Simulation summary

LDA run on CdCl2-type CoCl2 (R-3m), -0.75% biaxial strain in the (0001) plane finished: magnetic moment = 1.00 Bohr magnetons per atom
GGA-PBEsol run on VNb2TaO8 (Cmm2), -0.5% biaxial strain in the (001) plane finished: calculated energy band gap = 0.00 eV
PET-OMat-S (machine-learned potential) run on beta-HgS (F-43m), fixed CdS cell (remark: without LO-TO splitting) finished: highest-frequency Γ mode without LO–TO splitting = 169 cm⁻¹ [expt.: HgS (F-43m): highest zone-centre phonon = 177 cm⁻¹ (film, optical spectra)]
SevenNet-l3i5 (machine-learned potential) run on KTeSeO6 (Imma) finished: formation energy = -0.92 eV per atom
LDA run on Zn2BiBr (R-3m), at p = 2 GPa finished: DOS near E_F (about ±0.2 eV) = 0.324 states/eV per atom, average v_F = 8.306 10⁵ m/s
GGA-PBEsol run on Hg2ZnTe3 (C2), +1% biaxial strain in the (100) plane (remark: without LO-TO splitting) finished: highest-frequency Γ mode without LO–TO splitting = 195 cm⁻¹
SevenNet-l3i5+D3(BJ) (machine-learned potential) run on K4NaCl5 (C2/m), (001) plane strained biaxially by +2%, remaining dimensions unchanged finished: elastic strain energy = 3.255 meV/atom, mean in-plane stress (negative in compression) = 0.853 GPa
SevenNet-l3i5 (machine-learned potential) run on Y3InN4 (R-3m), -2.4% [0001] uniaxial strain finished: elastic strain energy = 6.287 meV/atom, σ_uniaxial (tensile > 0) = -5.787 GPa
PET-OMat-S (machine-learned potential) run on hexagonal Ta5Si3 (P63/mcm) finished: formation energy = -0.52 eV per atom [expt.: Ta5Si3 (I4/mcm): formation enthalpy = -334.9 kJ/mol]
GGA-PBE run on SiO2 (C2/c) finished: CBM effective mass = 0.55 mₑ [expt.: SiO2 (amorphous): electron mass = 0.5 m_e (film, tunnelling effective mass, thermally grown thin oxide, Fowler-Nordheim tunnelling)]
GGA-PBEsol run on InAl2N3 (Cc), -1.5% biaxial strain in the (010) plane finished: cell volume per atom = 11.7 A^3/atom
PET-OMAD-S (machine-learned potential) run on RbPbI2Br (P4/mmm), at p = 1 GPa (remark: without LO-TO splitting) finished: highest-frequency Γ mode without LO–TO splitting = 122 cm⁻¹